Simulation summary

optB88-vdW gives AlB₃N₄ (Imm2, no. 44) a cell volume per atom of 10 Å³ per atom. DFT (LDA) predicts that PbSiP2 (P3m1) (at 8 GPa) (remark: without LO-TO splitting) has a highest phonon wavenumber at q = 0 (without LO–TO splitting) of 526 cm^-1. DFT-PBEsol predicts that AgF (silver monofluoride) (P6₃/mmc, no. 194) (remark: doubtful) has a density of states within about 0.2 eV of the Fermi energy of 0.141 states/eV per atom. SevenNet-l3i5 (machine-learned potential) predicts that Zr₂SrBa₃O₈ (Amm2, no. 38) (-1.5% uniaxial strain parallel to [001]) has a cell volume per atom of 17 Å³ per atom. LAK gives MoAg (Cmmm) (+2% uniaxial strain along [001]) a calculated band gap of 0.0 eV. SevenNet-l3i5 (machine-learned potential) gives NbZn₂AsO₇ (C2/m, no. 12) a cell volume per atom of 13 Å³ per atom. revPBE predicts that AlGaIn₂N₄ (Cm, no. 8) (remark: doubtful: it includes the strain energy of another functional's geometry) has a heat of formation of -0.2 eV per atom. PBEsol+SOC predicts that Cu (copper) has a density of states within about 0.2 eV of the Fermi energy of 0.305 states/eV per atom and a mean carrier speed at the Fermi energy of 10.82 10⁵ m/s. DFT-r2SCAN gives B₂Al₃P₄As (R3m, no. 160) a minimum optical phonon frequency ω_min at the Γ point (imaginary modes negative) of 67.77 cm^-1. DFT (LDA) predicts that Sn₂CSi (P4̄m2, no. 115) has a heat of formation of 0.7 eV per atom. DFT-PBEsol gives VHf₂ (P3̄m1, no. 164) a heat of formation of 0.2 eV per atom. PW91 predicts that TaLaSn₂O₆ (R3̄, no. 148) has a heat of formation of -2.5 eV per atom. DFT-PBEsol gives Mg2Pd3O8 (P63mc) (+2.25% shear strain between [1-100] and [0001]) a total energy per atom referenced to zero strain of 0.775 meV atom⁻¹ and a shearing stress (τ) of 0.952 GPa. PBE+D3(BJ)-ATM predicts that InY₂N₃ (P3̄m1, no. 164) has a cell volume per atom of 14 Å³ per atom. MACE-MPA-0 (machine-learned potential) predicts that Au₄Cr (I4/m, no. 87) (-1% uniaxial strain parallel to [100]) has a total energy per atom referenced to zero strain of 0.392 meV atom⁻¹ and an axial stress under uniaxial loading (tensile positive) of -0.711 GPa. DFT-PBE gives half-Heusler SnPtTi a reciprocal of the direction-averaged inverse hole effective mass of 0.740 m₀. revTPSS predicts that MoWN₂ (P3m1, no. 156) (P3m1-ordered, unlike-pair fraction 12%) has a density of states within about 0.4 eV of the Fermi energy of 0.370 states/eV per atom. PET-OMat-S (machine-learned potential) predicts that ZnPb₂SeTe₂ (P3m1, no. 156) (at 6 gigapascals) has a cell volume per atom of 27 Å³ per atom. PBE+D3(BJ) predicts that SnMoS4 (Cm) (-4.5% biaxial strain in the (100) plane) has a unit-cell edge length a of 11.99 angstrom, a b-axis length of 3.203 angstrom, a c-axis lattice parameter of 5.960 angstrom, a D_calc of 5.056 g/cm3, a mean nearest-neighbor separation of 2.430 angstrom and a minimum distance from S to its nearest neighbors of 2.396 angstrom. DFT-r2SCAN predicts that Pd₃Ta (Pm3̄m, no. 221) (remark: without LO-TO splitting) has a highest phonon wavenumber at q = 0 (without LO–TO splitting) of 201 cm^-1. DFT-PBE predicts that wurtzite zinc(II) sulfide (biaxially strained by -0.5% in the (0001) plane) (remark: without LO-TO splitting) has a highest phonon wavenumber at q = 0 (without LO–TO splitting) of 323 cm^-1. Experimentally, unstrained ZnS (F-43m) has a highest zone-centre phonon of 277.5 cm⁻¹ (16 K, Raman scattering). PBE+D3(BJ) gives Al₄B₄N₄As₃P (P6̄m2, no. 187) (remark: doubtful) a minimum optical phonon frequency ω_min at the Γ point (imaginary modes negative) of 24.55 cm^-1. PET-OMat-S (machine-learned potential) predicts that Sb₂FeNiS₂ (Pm, no. 6) has an incompressibility of 80 GPa. DFT-PBEsol predicts that Zn₂CdMg₃O₆ (P3m1, no. 156) has a unit-cell edge length a of 3.300 angstrom, a c-axis lattice parameter of 15.91 angstrom, a D_calc of 4.562 g/cm3 and a mean nearest-neighbor separation of 1.986 angstrom.